Computed values

MgCd4Se3Te2 [R3m, No. 160] by PBEsol → atomic volume 30.2 Å³ per atom
smithsonite (ZnCO3) [R-3c] by PET-MAD-S 1.6 (machine-learned potential) → atomic volume 9.3 Å³ per atom [experiment: volume 9.39 Å³/atom (diffraction)]
W2SSe3 [P3m1, No. 156] by optB88-vdW → atomic volume 20.6 Å³ per atom
ZrTaC2 [R-3m, No. 166] by revPBE → atomic volume 12.1 Å³ per atom